Calculated properties

When Au substituting for Ru in Ru2NiAl3 (Cmmm) (under +0.75% of biaxial strain in the (001) plane, 12.5% Au) is calculated with DFT (PBEsol), the lattice constant a is 4.130 Å, the lattice constant b is 12.43 Å, the lattice constant c is 3.006 Å, the mean distance from the doped site to its 14 nearest neighbours is 2.764 Å and the change in volume per atom is 0.088 %.
We ran DFT (PBEsol) on In substituting for Pb in MgAu2PbSn2 (R3m) (1 in 4) and found that its lattice constant a is 4.622 Å, its lattice constant c is 23.29 Å, its mean distance from the doped site to its 10 nearest neighbours is 3.150 Å and its change in volume per atom is -1.403 %.
We ran r2SCAN meta-GGA on the P(S) defect (site 4 of 4) in Zn3Al2S6 (R3, no. 146) (4.17% P) and found that its lattice constant a is 6.541 Å, its lattice constant c is 18.43 Å, its mean distance from the doped site to its 4 nearest neighbours is 2.335 Å and its change in volume per atom is 0.168 %.
We ran DFT (PBE) on Sn substituting for Lu in LuSc2N3 (C2/m) (1 in 5) and found that its lattice constant a is 5.626 Å, its lattice constant b is 9.747 Å, its lattice constant c is 3.247 Å, its mean distance from the doped site to its 6 nearest neighbours is 2.282 Å and its change in volume per atom is -0.937 %.
When Fe substituting for Ni (site 2 of 2) in Ni4AgZn5 (P4/mmm) (25% Fe) is calculated with DFT (PBE), the lattice constant a is 2.716 Å, the lattice constant c is 17.70 Å, the mean distance from the doped site to its 12 nearest neighbours is 2.648 Å and the change in volume per atom is 1.018 %.
When Sc3AlN4 (C2/m, no. 12) is calculated with DFT (PBEsol), the lattice constant a is 10.24 Å, the lattice constant b is 3.093 Å and the lattice constant c is 5.374 Å.
When the Ge(Ga) defect in copper gallium disulfide (CuGaS2) (Pmn21, no. 31) (25% Ge) is calculated with r2SCAN meta-GGA, the lattice constant a is 3.864 Å, the lattice constant b is 7.479 Å, the lattice constant c is 5.325 Å, the mean distance from the doped site to its 4 nearest neighbours is 2.468 Å and the change in volume per atom is 2.338 %.
We ran DFT (PBEsol) on AlGaO3 (P-1) and found that its lattice constant a is 3.000 Å, its lattice constant b is 5.718 Å and its lattice constant c is 6.237 Å.
When the Ti(Cr) defect in spinel cadmium chromium selenide (25% Ti) is calculated with r2SCAN meta-GGA, the lattice constant a is 10.87 Å, the mean distance from the doped site to its 6 nearest neighbours is 2.604 Å and the change in volume per atom is 1.708 %.
When PTaC2 (R3m, no. 160) is calculated with DFT (PBEsol), the lattice constant a is 3.039 Å, the lattice constant c is 17.29 Å, the density is 8.496 g/cm³, the mean distance to the nearest neighbour is 1.859 Å and the shortest distance between two atoms is 1.734 Å.
We ran DFT (PBEsol) on the Cl(O) defect (site 5 of 5) in WReO6 (Pmma, no. 51) (1 in 24) and found that its lattice constant a is 5.393 Å, its lattice constant b is 3.753 Å, its lattice constant c is 10.78 Å, its mean distance from the doped site to its 2 nearest neighbours is 2.416 Å and its change in volume per atom is 1.592 %.
We ran DFT (PBE) on Zn substituting for Co (site 3 of 3) in Fe9Co7 (Pm-3m) (1 in 14) and found that its lattice constant a is 5.717 Å, its mean distance from the doped site to its 8 nearest neighbours is 2.510 Å and its change in volume per atom is 0.504 %.
We ran rVV10 on WMoS4 (P-3m1, no. 164) and found that its lattice constant a is 3.214 Å and its lattice constant c is 24.91 Å.
When InAl3N4 (Cm, no. 8) is calculated with DFT (PBEsol), the lattice constant a is 11.78 Å, the lattice constant b is 3.206 Å and the lattice constant c is 5.574 Å.
We ran DFT (PBE) on Ta3VO8 (Cmmm, no. 65) and found that its lattice constant a is 6.787 Å, its lattice constant b is 6.874 Å and its lattice constant c is 6.043 Å.
Measurements on Ba3CdTa2O9 (P-3m1) find a = 5.871, c = 7.242 Å (powder XRD). When barium cadmium tantalate (Ba3CdTa2O9) (P-3m1, no. 164) is calculated with DFT (PBE), the lattice constant a is 5.950 Å and the lattice constant c is 7.358 Å.
When Na substituting for Mg (site 2 of 2) in Mg3ZnF8 (C2/m) (16.7% Na) is calculated with DFT (PBEsol), the lattice constant a is 9.405 Å, the lattice constant b is 6.201 Å, the lattice constant c is 4.693 Å, the mean distance from the doped site to its 6 nearest neighbours is 2.189 Å and the change in volume per atom is 2.824 %.
When the C(N) defect in Ga2NP (P3m1, no. 156) (1 in 9) is calculated with DFT (PBE), the lattice constant a is 3.531 Å, the lattice constant c is 5.957 Å, the mean distance from the doped site to its 4 nearest neighbours is 2.046 Å and the change in volume per atom is -0.340 %.
We ran DFT (PBEsol) on N substituting for O (site 3 of 3) in Ruddlesden–Popper Sr3V2O7 (I4/mmm) (14.3% N) and found that its lattice constant a is 3.812 Å, its lattice constant c is 20.12 Å, its mean distance from the doped site to its 2 nearest neighbours is 1.855 Å and its change in volume per atom is 0.522 %.
When Ca2MgPtPd (Imm2) is calculated with DFT (PBE), the lattice constant a is 4.342 Å, the lattice constant b is 8.872 Å, the lattice constant c is 5.908 Å, the density is 5.924 g/cm³, the mean distance to the nearest neighbour is 2.841 Å and the shortest distance between two atoms is 2.668 Å.
When MgCd4Te5 (I-4m2) is calculated with DFT (PBEsol), the lattice constant a is 4.596 Å and the lattice constant c is 32.25 Å.
When LiAgTa2O6 (R3) is calculated with DFT (PBEsol), the lattice constant a is 5.344 Å and the lattice constant c is 13.85 Å.
When WPI (P63mc) is calculated with PBE+D3(BJ), the lattice constant a is 3.335 Å, the lattice constant c is 12.43 Å, the density is 9.479 g/cm³, the mean distance to the nearest neighbour is 2.554 Å and the mean spacing of the layers is 6.215 Å.
When SnGeO4 (Cmmm, no. 65) is calculated with DFT (PBEsol), the lattice constant a is 6.450 Å, the lattice constant b is 6.559 Å and the lattice constant c is 3.056 Å.
As measured, PtS2 (hexagonal, P-3m1) has a density of 7.66 g/cm³ (powder). When platinum(IV) sulfide (PtS2) (Pa-3, no. 205) is calculated with DFT (PBEsol), the lattice constant a is 5.817 Å, the density is 8.746 g/cm³, the mean distance to the nearest neighbour is 2.390 Å and the shortest distance between two atoms is 2.390 Å.
We ran DFT (PBE) on Bi substituting for Pb in Ca3PbF8 (P4/mmm) (1 in 4) and found that its lattice constant a is 3.947 Å, its lattice constant c is 11.48 Å, its mean distance from the doped site to its 8 nearest neighbours is 2.524 Å and its change in volume per atom is -0.222 %.
We ran r2SCAN meta-GGA on the P(Ge) defect (site 2 of 2) in R8 germanium (1 in 32) and found that its lattice constant a is 9.879 Å, its lattice constant c is 5.926 Å, its mean distance from the doped site to its 4 nearest neighbours is 2.452 Å and its change in volume per atom is 0.021 %.
Experimentally, Ni2In3 (P-3m1) has a = 4.387, c = 5.295 Å (δ', D5_13). We ran DFT (PBE) on Ni2In3 (P-3m1, no. 164) and found that its lattice constant a is 4.433 Å, its lattice constant c is 5.371 Å, its density is 8.391 g/cm³, its mean distance to the nearest neighbour is 2.661 Å and its shortest distance between two atoms is 2.659 Å.
We ran DFT (PBEsol) on In3P2As (P3m1) and found that its lattice constant a is 4.198 Å and its lattice constant c is 10.29 Å.
We ran r2SCAN+D3(BJ) on Ga4TeSe2S (P3m1) and found that its lattice constant a is 3.797 Å and its lattice constant c is 16.19 Å.
We ran DFT (PBEsol) on MoPb2 (P3212, no. 153) and found that its lattice constant a is 5.439 Å and its lattice constant c is 7.564 Å.
Experiment gives Ti2AlN (P63/mmc) a = 2.999, c = 13.65 Å. When Ti2AlN (P63/mmc) is calculated with r2SCAN meta-GGA, the lattice constant a is 2.979 Å and the lattice constant c is 13.63 Å.